First-principles data

Crystal, Space group, Functional, Remark, Result, experiment
3R-ZrCl2, -, rVV10, -, unit cell dimension a 3.429 Å; c 19.326 Å, a = 3.38 Å (3-layer polytype)
trirutile CoTa2O6, -, r2SCANh, -, calculated direct gap E_g^dir 3.34 eV, "band gap 3.22 eV (trirutile, powder, UV-Vis diffuse reflectance)"
scacchite (MnCl2), R-3m, revPBE, -, ΔE_f -1.1 eV per atom, "formation enthalpy -115.2 kcal/mol, or -1.665 eV/atom (CdCl2 type, 298 K)"
wurtzite CdS, -, HSE06+D3, without LO-TO splitting, highest phonon wavenumber at q = 0 (without LO–TO splitting) 312 cm-1, "CdS (F-43m): highest zone-centre phonon 246 cm⁻¹ (film, 4.1 nm, 100 K, in situ resonant Raman)"
Tl, P63/mmc, rev-vdW-DF2, -, incompressibility 31 GPa, "bulk modulus 35.9 GPa (298 K, isothermal)"
H4B2O4, "P2_1/c, No. 14", MS2, -, mean atomic volume 10 Å³/atom, "volume 8.98 Å³/atom (273 K, diffraction)"
NbI5, "P-1, No. 2", RPBE, it relaxed far from the starting structure, ΔE_f -0.5 eV per atom, NbI5 (phase not stated): formation enthalpy -64.7 kcal/mol (298 K)
PrB6, "Pm-3m, No. 221", GGA-PBEsol, -, ΔE_f -0.5 eV per atom, -